DFT results

| Compound | Symmetry | System | Method | Remark | V/N [Å^3/atom] | experiment |
|---|---|---|---|---|---|---|
| LuHAt2 | P63/mmc | P = 2 GPa | r2SCAN+D3(BJ) | - | 25.6 | - |
| Ag2GaBSe3S | P1 | - | r2SCAN+D3(BJ) | - | 20.6 | - |
| Al2BNP2 | Cm | - | r2SCAN | - | 13.9 | - |
| ordered BeS0.5Se0.5 | P-4m2 | - | PBEsol | - | 15.5 | - |
| SrCa3Au4P4 (strontium calcium gold phosphide) | C2/m | - | r2SCAN+SOC | - | 21.3 | - |
| MgCu2GeSe4 | I-42m | uniaxial strain ε = +1.5% along [001] | PET-OMat-S (machine-learned potential) | - | 23.4 | - |
| Ti-Al compound Ti4Al3 | I4/mmm | - | r2SCAN | - | 16.4 | - |
| HfZrS3Se | Pm | uniaxial strain ε = -2% along [001] | HSE06+D3 | - | 23.4 | - |
| BaSr3Mg2As4 | Cm | - | PBEsol | - | 29.0 | - |
| ZrTa2Nb3 | P4/mmm | - | r2SCAN | - | 18.8 | - |
| RbLiBr2 | P4/nmm | - | r2SCAN | - | 30.9 | RbLiBr2 (Cmcm): volume = 31.56 Å³/atom (diffraction) |
| Cd3Hg2Zn3S8 (cadmium mercury zinc sulfide) | P3m1 | - | PBEsol | - | 22.7 | - |
| Ca-Ag-In compound CaAg2In | Fm-3m | - | r2SCAN-L | - | 21.9 | - |
| Tl4AsBi3 | P-43m | - | SevenNet-0 (machine-learned potential) | - | 40.3 | - |
| CoGa2Al6 | P-62m | - | SevenNet-0 (machine-learned potential) | doubtful: it relaxed to a cell whose proportions differ from the given one's by over 8% | 16.7 | - |
| chalcopyrite copper indium sulfide | I-42d | - | PET-OMat-S+D3(BJ) (machine-learned potential) | - | 20.9 | volume = 21.22 Å³/atom (diffraction) |